We ran G0W0@r2SCAN on Ba5Nb4O15 [P-3m1] (atoms: as cut) and found that its calculated band gap by G0W0 is 4.51 eV. Experiment gives it a band gap of 3.59 eV (powder, UV-vis diffuse reflectance).

We ran G0W0@r2SCAN on CdGa₄As₄Se [No. 160] and found that its calculated band gap by G0W0 is 1.17 eV.

When Pr₃TaO₄Cl₆ [No. 176] is calculated with G0W0@r2SCAN (remark: 4f levels left out), the calculated band gap by G0W0 is 6.33 eV.

When GaGeTe [R-3m] is calculated with G0W0@r2SCAN, the calculated band gap by G0W0 is 1.11 eV.

We ran G0W0@r2SCAN on Sc₄C₃ [No. 220] and found that its calculated band gap by G0W0 is 0.99 eV.

We ran G0W0@r2SCAN on CdInAlTe4 [I-4] and found that its calculated band gap by G0W0 is 2.44 eV.

We ran G0W0@r2SCAN on NbO(AsO₄) [No. 85] and found that its calculated band gap by G0W0 is 5.35 eV.

When Ra₃Nb₄O₁₃ [No. 15] is calculated with G0W0@r2SCAN, the calculated band gap by G0W0 is 6.30 eV.

When Pb₃Bi₂Se₆ [No. 166] is calculated with G0W0@r2SCAN, the calculated band gap by G0W0 is 0.83 eV.

We ran G0W0@r2SCAN on Ba₃LaV₃O₁₂ [No. 8] and found that its calculated band gap by G0W0 is 5.84 eV.

When RbAlH₂ [No. 63] is calculated with G0W0@r2SCAN, the calculated band gap by G0W0 is 2.20 eV.

When Sr₂Ga₂O₅ [No. 46] is calculated with G0W0@r2SCAN, the calculated band gap by G0W0 is 4.16 eV.

When CaSeO₃ [No. 14] is calculated with G0W0@r2SCAN, the calculated band gap by G0W0 is 7.02 eV.

We ran G0W0@r2SCAN on Zn₄TeSe₃ [No. 121] (against: water) and found that its calculated band gap by G0W0 is 2.54 eV.

When BaCdSbF [No. 129] is calculated with G0W0@r2SCAN, the calculated band gap by G0W0 is 1.07 eV.

When rhombohedral Bi2Te3 [R-3m] is calculated with G0W0@r2SCAN, the calculated band gap by G0W0 is 0.89 eV. In experiments on it, the band gap is 0.13 eV (298 K).

We ran G0W0@r2SCAN on SnO [No. 64] and found that its calculated band gap by G0W0 is 2.34 eV. As measured, SnO (P4/nmm) has a band gap of 0.7 eV (indirect, optical absorption).

When Ca3VN3 [Cmcm] (atoms: as cut) is calculated with G0W0@r2SCAN, the calculated band gap by G0W0 is 1.67 eV.

When KLi₂SbS₄ [No. 121] is calculated with G0W0@r2SCAN, the calculated band gap by G0W0 is 4.10 eV.

When Sc2TiO5 [Cmcm] is calculated with G0W0@r2SCAN, the calculated band gap by G0W0 is 5.39 eV.

When Tl2Zr(BO3)2 [R-3m] is calculated with G0W0@r2SCAN, the calculated band gap by G0W0 is 5.50 eV.

When Sc₃Si₆N₁₁ [No. 100] is calculated with G0W0@r2SCAN, the calculated band gap by G0W0 is 4.25 eV.

When CdI [No. 164] is calculated with G0W0@r2SCAN, the calculated band gap by G0W0 is 2.91 eV.

When SrCa₂O₃ [No. 164] is calculated with G0W0@r2SCAN, the calculated band gap by G0W0 is 6.01 eV.